First-principles data

hybrid DFT (HSE06) predicts that the Ti-Rh compound TiRh2 (space group Cmmm) (ε_biax = -0.5% in the (001) plane) has a calculated energy band gap of 0.00 eV.
DFT (PBEsol) predicts that the beryllium cadmium zinc telluride BeCd2ZnTe4 (space group R3m) (under biaxial strain of +3% in the (0001) plane, other dimensions fixed) has a softest optical mode frequency at q = 0 (negative if unstable) of 28.08 1/cm.
hybrid DFT (HSE06) gives Al3BP3As (space group Pmm2) (ε_biax = +0.5% in the (001) plane) a calculated minimum direct band gap of 1.497 eV.
hybrid DFT (HSE06) predicts that Mg3WP3 (space group Cmcm) has a cell volume per atom of 18.3 A^3/atom.
MS-PBEl predicts that Ti4S3O3 (space group C2) has a net magnetic moment μ of 0.08 μ_B/atom.
DFT (r2SCAN) gives Ti2N2O (space group C2/m) (remark: doubtful: two programs disagree under PBEsol) an E_f of -2.12 eV atom⁻¹.
DFT (PBEsol) predicts that the platinum nickel silicide PtNi2Si2 (space group P4/mbm) has an elastic stiffness constant C33 of 242.3 GPa, an elastic stiffness constant C44 of 50.43 GPa, a νH of 0.367, a polycrystalline longitudinal sound velocity of 5.424 km/s, a transverse sound velocity vt of the polycrystalline aggregate of 2.484 km/s and a ΘD (elastic) of 364.0 K.
r2SCAN+SOC predicts that the Hf-Cd compound Hf5Cd (space group P4/mmm) (+2% [100] uniaxial strain) has a cell volume per atom of 22.1 A^3/atom.
As measured, Bi2Se2Te (R-3m) at ambient pressure has a volume of 29.43 Å³/atom (diffraction). r2SCAN+D3(BJ) predicts that tetradymite-type Bi2Se2Te (pressurized to 3 GPa) has a cell volume per atom of 28.8 A^3/atom.
DFT (PBEsol) predicts that the Nb-W-Mo compound NbW2Mo5 (space group I4/mmm) has a resistivity ρ at 300 K of 4.5 μΩ-cm.
DFT (r2SCAN) predicts that the lithium tin sulfide Li2SnS3 (space group Imm2) has a directionally averaged lattice thermal conductivity κL at room temperature of 8.560 W m-1 K-1 and an average lattice thermal conductivity of the isotopically pure crystal at room temperature of 8.881 W m-1 K-1.
Experiment gives NbPt2 (Immm) a volume of 15.60 Å³/atom (diffraction). DFT (r2SCAN) gives NbPt2 (space group I4/mmm) a cell volume per atom of 16.2 A^3/atom.
MACE-MPA-0 (machine-learned potential) gives the molybdenum germanide MoGe (space group P2_13) a cell volume per atom of 15.7 A^3/atom.
r2SCAN+SOC gives the Y-Ru-Zn compound YRuZn (space group P-6m2) an E_f of -0.29 eV atom⁻¹.
DFT (PBEsol) predicts that NiAs-type ScTe (uniaxial [1-100] strain of +2%, laterally clamped) (remark: doubtful) has an average Fermi velocity of 3.008 10⁵ m/s.
TM predicts that the Sc-Pt-Ag compound Sc2PtAg (space group P4/mmm) (remark: doubtful) has an electronic DOS in a window of about ±0.2 eV centered on the Fermi energy of 0.692 states/eV per atom.
DFT (r2SCAN) gives the calcium lead telluride CaPbTe2 (space group P4/mmm) an electron effective mass m* of 0.15 mₑ.
optB88-vdW predicts that Lu3GaC2F4 (space group Cm) has a calculated energy band gap of 1.16 eV.
PET-OMat-S (machine-learned potential) predicts that MgIn8 (space group I4/mmm) has a GH of 9.64 GPa, a VRH Young's modulus of 26.59 GPa, an elastic stiffness constant C11 of 53.87 GPa, an elastic stiffness constant C12 of 27.70 GPa, an elastic stiffness constant C13 of 30.10 GPa and an elastic stiffness constant C33 of 46.18 GPa.
DFT (r2SCAN) predicts that BeCdZn2O4 (space group R3m) has a calculated density of 5.727 g/cm3, a ⟨dNN⟩ of 1.861 angstrom, a unit-cell parameter a of 3.135 angstrom, a cell length c of 32.31 angstrom and an O-site bond length averaged over the 4 nearest neighbours of 1.965 angstrom.
DFT (r2SCAN) predicts that Hf3ZrCN3 (space group Pmmm) has a calculated energy band gap of 0.00 eV.
HSE12s predicts that chalcopyrite-type CuPN2 has a calculated minimum direct band gap of 4.031 eV.
DFT (r2SCAN) gives MgInF6 (space group Fm-3m) an E_f of -2.67 eV atom⁻¹.
BEEF-vdW predicts that Ga4N2AsSb (space group Pmm2) has a cell volume per atom of 19.6 A^3/atom.